First-principles data

| Compound | Symmetry | System | observed | Method | Remark | Result |
|---|---|---|---|---|---|---|
| Ag2HgSnSe4 (silver mercury tin selenide) | #121 | - | - | DFT-r2SCAN | without LO-TO splitting | highest optical phonon frequency at Γ 226 cm-1 |
| Sr2Mo4Si3GeC2 | #107 | - | - | MACE-MPA-0 (machine-learned potential) | - | incompressibility 134 GPa |
| TaRuNiAl | P4mm | - | - | DFT-PBEsol | - | C13 195.9 GPa; C33 255.1 GPa; C44 92.66 GPa; polycrystalline Poisson's ratio ν (Hill average) 0.355; aggregate compressional wave velocity VP 5.212 km/s; vt (polycrystal) 2.468 km/s |
| Ga4Al3P3Sb4 | #160 | under +4.5% shear between [0001] and [1-100] | - | SevenNet-l3i5 (machine-learned potential) | - | softest optical mode frequency at q = 0 (negative if unstable) 29.54 cm-1 |
| K2SnSe3 (potassium tin selenide) | #2 | ε_biax = -1% in the (001) plane | - | DFT-r2SCAN | - | softest optical mode frequency at q = 0 (negative if unstable) 36.90 cm-1; average high-frequency dielectric constant 4.200; mean long-wavelength refractive index 2.050 |
| BaSrAlGa3O8 | #143 | - | - | DFT-r2SCAN | - | mean atomic volume 14.3 Å³ per atom |
| SiO2 | P6322 | - | - | Vashishta (force field) | - | softest optical mode frequency at q = 0 (negative if unstable) -95.91 cm-1 |
| MgZn3Te3Se | #38 | - | - | DFT-PBEsol | - | electron effective mass 0.09 m_0 |
| TiNb5W2Al4 | I4mm | +1.2% shear strain between [110] and [001] | - | MACE-MPA-0 (machine-learned potential) | doubtful: the cells may differ in a second way, such as a distortion that only some of them made, so their differences needn't come from the stated change | softest optical mode frequency at q = 0 (negative if unstable) -38.68 cm-1 |
| intermetallic WNb | #11 | - | - | DFT-r2SCAN | - | mean atomic volume 16.8 Å³ per atom |
| CsRbLi2Te2 (cesium rubidium lithium telluride) | #99 | - | - | DFT-PBEsol | - | harmonic mean of the directional hole effective masses 0.701 m_0; modulus of rigidity (Hill average) 10.09 GPa; Young's modulus (Voigt–Reuss–Hill average) 25.50 GPa; C11 35.71 GPa; C12 8.52 GPa |
| intermetallic TiAgCu4 | #216 | - | - | PET-OMAD-S (machine-learned potential) | without LO-TO splitting | highest optical phonon frequency at Γ 369 cm-1 |
| Bi2P2Te4IBr3 | #8 | - | - | r2SCAN+rVV10 | doubtful: it includes the strain energy of another functional's geometry | mixing energy relative to BiPTe2I2 and BiPTe2Br2 in the Pm structure 2.687 meV/atom |
| SrPbC4N4S4 | C2 | - | - | DFT (LDA) | doubtful: it includes the strain energy of another functional's geometry | ΔHf -0.21 eV per atom |
| BaRhAsO6 | #149 | - | - | DFT-HSE06 | - | mean atomic volume 14.1 Å³ per atom |
| MgTe | Fm-3m | at 2 GPa | MgTe (P63mc) at ambient pressure: volume = 33.00 Å³/atom (diffraction) | SCAN | - | mean atomic volume 25.3 Å³ per atom |